DFT results

LaLu2Zn (P4mm) | PET-OMat-S (machine-learned potential) | formation energy: -0.13 eV/atom
tetragonal Ca2 F2 Se1 (I4/mmm, #139) | DFT-PBEsol | atomic volume: 17.2 Å³/atom
alpha-tin (Fd-3m, #227), [110], [001] shear strain component = +4.5% | WC | N(E) within ~0.2 eV of EF: 0.088 states/eV per atom
monoclinic tungsten carbide (WC) (P2_1/m, #11) | r²SCAN-L | atomic volume: 11.5 Å³/atom [lab value: WC (P-6m2): volume 10.38 Å³/atom (diffraction)]
rhombohedral Te3 Y4 (R-3m, #166) | DFT (LDA) | N(E) within ~0.2 eV of EF: 0.606 states/eV per atom
tetragonal P1 Si1 Ta2 (P4mm, #99) | PET-OMat-S (machine-learned potential) | atomic volume: 15.7 Å³/atom
Ru2AuAl3 (Cmmm) | SevenNet-l3i5 (machine-learned potential) | arithmetic mean of the Voigt and Reuss shear moduli: 38.99 GPa | Young's modulus (Voigt–Reuss–Hill average): 108.8 GPa | Poisson's ratio (Voigt–Reuss–Hill average): 0.395 | speed of sound (longitudinal, polycrystalline): 4.936 km/s | isotropic aggregate VS: 2.058 km/s | Debye temperature from elastic constants: 284.7 K
AgTaO3 (C2/m), +1.6% biaxial strain in the (010) plane | WC | calculated minimum direct band gap: 1.707 eV
Ba4PtP (P2/m) | hybrid DFT (HSE06) | N(E) within ~0.2 eV of EF: 0.524 states/eV per atom | arithmetic mean of the Voigt and Reuss shear moduli: 5.07 GPa | Young's modulus (Voigt–Reuss–Hill average): 13.58 GPa | Poisson's ratio (Voigt–Reuss–Hill average): 0.339 | speed of sound (longitudinal, polycrystalline): 2.174 km/s | isotropic aggregate VS: 1.074 km/s
B2NP (I-42d) | DFT-PBEsol | static dielectric constant ε0: 9.1
wurtzite MgSe (P63mc), -1.2% biaxial strain in the (10-10) plane | DFT-PBEsol (remark: without LO-TO splitting) | maximum zone-center phonon frequency (no LO-TO splitting): 291 cm-1
orthorhombic Bi1 Ca2 Sb2 (Immm, #71) | DFT-PBEsol | formation energy: -0.73 eV/atom
cubic Cu7 In1 (Fm-3m, #225) | DFT (LDA) | N(E) within ~0.2 eV of EF: 0.232 states/eV per atom
SiC (Cmmm), at 2 GPa | DFT (r2SCAN) | calculated VBM–CBM gap: 0.00 eV [lab value: SiC (4H, P63mc) at ambient pressure: band gap 3.27 eV (indirect, exciton gap)]
tetragonal Br6 In1 Se1 Tl1 (I-4, #82) | DFT-PBEsol (remark: doubtful: the cell and its end members may not have kept one structure) | Tl2SeBr6–In2SeBr6 mixing energy (I4/m endmembers as reference): 0.100 meV/atom
hexagonal Se1 Te2 (P6_3mc, #186), +1% [1-100] uniaxial strain | r²SCAN+D3(BJ) | E(ε) − E(0): 0.528 meV/atom | longitudinal stress in uniaxial tension (+) or compression (−): 0.554 GPa